DFT results

Within GW (G₀W₀@LDA), rock-salt TlBr [Fm-3m, no. 225] (under uniaxial strain of +1.2% in the [001] direction) is found to have a computed minimum direct energy gap of 3.173 eV. Experimentally, unstrained TlBr (CsCl structure, Pm-3m) has a smallest direct gap of 3.02 eV (4.2 K, X6+ to X6-).
SnS2 [I-42d, no. 122] was studied in revTPSS (remark: doubtful: it relaxed to a cell whose proportions differ from the given one's by over 8%), where its computed minimum direct energy gap equals 2.104 eV. In the lab, SnS2 (CdI2 type, P-3m1) shows a smallest direct gap of 2.88 eV (single crystal, forbidden direct transitions, optical absorption).
Within HSE06@PBE, Li3N [P6/mmm, no. 191] ((0001) biaxial strain, ε = +1%) is found to have a computed minimum direct energy gap of 2.285 eV.
Sc2In2AlN5 [I4mm, no. 107] (under uniaxial strain of +1.6% in the [001] direction) was studied in GGA-PBE, where its computed minimum direct energy gap equals 0.585 eV.
Within HSE, SiGe5N8 [Pm, no. 6] is found to have a computed minimum direct energy gap of 4.127 eV.
Within HSE06@PBE, CsI [Fm-3m] (+1.5% biaxial strain in the (001) plane) is found to have a computed minimum direct energy gap of 4.855 eV. In experiments on unstrained CsI (B2 (CsCl-type), Pm-3m), the band gap is 6.3 eV.
Within HSE06@PBE, Ba4Hf3ZrS12 [P-1, no. 2] (under uniaxial strain of -3% in the [001] direction) is found to have a computed minimum direct energy gap of 2.150 eV.
Within GFN1-xTB (tight binding), pseudobrookite MgTi2O5 ((001) biaxial strain, ε = -1%) is found to have a computed minimum direct energy gap of 1.849 eV. Experiment gives unstrained MgTi2O5 (pseudobrookite, Cmcm) a band gap of 3.4 eV.
Zn2HfSnO6 [R3, no. 146] ((11-20) biaxial strain, ε = -1.2%) was studied in DFT-LDA, where its computed minimum direct energy gap equals 2.812 eV.
Ge3Si3N8 [Pm, no. 6] (uniaxially strained by +1.5% along [100], zero transverse strain) was studied in GGA-PBEsol, where its computed minimum direct energy gap equals 3.165 eV.
ScGaY2N4 [P-42m] was studied in PBEsol0, where its computed minimum direct energy gap equals 2.350 eV.
Ga2AlInO6 [Cm, no. 8] was studied in GGA-PBE, where its computed minimum direct energy gap equals 2.198 eV.
4H-SiC ((0001) biaxial strain, ε = -1%) was studied in WC, where its computed minimum direct energy gap equals 3.232 eV. When unstrained SiC (3C, F-43m) is measured, the smallest direct gap is 6.0 eV (298 K).
Within PBE0@PBE, CsPbCl3 [Pnma] (on the lattice of CsPbBr3) is found to have a computed minimum direct energy gap of 5.284 eV.
Within r²SCAN, InGaP2 [P3m1, no. 156] ((0001) biaxial strain, ε = -1.5%) is found to have a computed minimum direct energy gap of 1.231 eV. Measurements on unstrained Ga0.5In0.5P (alloy, F-43m) find a band gap of 1.92 eV (298 K, totally disordered alloy, near 1:1 Ga:In).
Na3As-type Na3Sb (under 0.5 GPa) was studied in GGA-PBE, where its computed minimum direct energy gap equals 0.511 eV. Experiment gives Na3Sb (hexagonal, Na3As type, P63/mmc) a band gap of 1.1 eV (n-type).
Within HSE06@PBE, Ba2BiTaO6 [Pmm2, no. 25] is found to have a computed minimum direct energy gap of 3.379 eV. Experimentally, Ba2BiTaO6 (R-3) has a band gap of 3.2 eV (film, 40 nm, optical absorption).
Sc4InN5 [C2/m, no. 12] ((001) biaxial strain, ε = +2%) was studied in r²SCAN, where its computed minimum direct energy gap equals 1.629 eV.
Within HSE, Ca2ScVO6 [I4/m] is found to have a computed minimum direct energy gap of 2.926 eV.
RbO4Cl [F-43m, no. 216] ((001) biaxial strain, ε = +1.2%) was studied in PBE0@PBE, where its computed minimum direct energy gap equals 7.751 eV.
fluorite-type SnO2 [Fm-3m] was studied in r²SCAN, where its computed minimum direct energy gap equals 2.267 eV. In the lab, SnO2 (rutile, P42/mnm) shows a band gap of 3.5 eV.
Within GGA-PBE, Pb3Zr2TiO9 [Amm2] (-1.5% biaxial strain in the (001) plane, other dimensions held) is found to have a computed minimum direct energy gap of 2.848 eV.
GeSiN2O [Cm, no. 8] (under uniaxial strain of +2.4% in the [001] direction) was studied in HSE06@PBE, where its computed minimum direct energy gap equals 4.985 eV.
Within HSE06@PBE, MgCdZn2O4 [Pm, no. 6] (under biaxial strain of +3% in the (100) plane, other dimensions fixed) is found to have a computed minimum direct energy gap of 2.187 eV.
Mg3Y2As4 [P-43m, no. 215] ((001) biaxial strain, ε = +0.75%) was studied in HSE06@PBE, where its computed minimum direct energy gap equals 2.353 eV.
ZrHfO4 [P-4m2, no. 115] was studied in GW (G₀W₀@PBE), where its computed minimum direct energy gap equals 5.905 eV.
B2NP [P3m1, no. 156] was studied in rVV10, where its computed minimum direct energy gap equals 1.062 eV.
Within HSEsol, MgAgAs-type TiPtGe is found to have a computed minimum direct energy gap of 2.586 eV.
β-Si3N4 (under uniaxial strain of +2.25% in the [0001] direction) was studied in HSE06@PBE, where its computed minimum direct energy gap equals 5.601 eV. When unstrained Si3N4 (c (cubic), Fd-3m) is measured, the band gap is 4.8 eV.
polar orthorhombic HfO2 [Pca21, no. 29] (uniaxially strained by +1.6% along [010], zero transverse strain) was studied in SCAN, where its computed minimum direct energy gap equals 5.110 eV. In experiments on unstrained HfO2 (monoclinic, P21/c), the smallest direct gap is 5.61 eV (powder, 300 K, diffuse reflectance).
SnGeSeTe [Pmn21, no. 31] (uniaxially strained by +1.5% along [100], zero transverse strain) was studied in HSE06@PBE, where its computed minimum direct energy gap equals 0.898 eV.
ScAlTe3 [P3m1, no. 156] was studied in r2SCAN+SOC, where its computed minimum direct energy gap equals 0.904 eV.